tetragonal HfZrGe2O8 [P422] was studied in PBEsol+U, where its volume equals 10.2 Å³/atom.
Within PET-OMAD-S+D3(BJ) (machine-learned potential), orthorhombic Cs2Pb2Br3Cl3 [Fmmm] is found to have a volume of 36.5 Å³/atom.
Within GGA-PBE, orthorhombic Pb4HfZrSn2O12 [Amm2] is found to have a volume of 14.5 Å³/atom.
vacancy-ordered double perovskite Cs2PtI6 was studied in GGA-PBEsol, where its volume equals 40.0 Å³/atom. Experimentally, Cs2PtI6 (Fm-3m) has a volume of 38.59 Å³/atom (diffraction).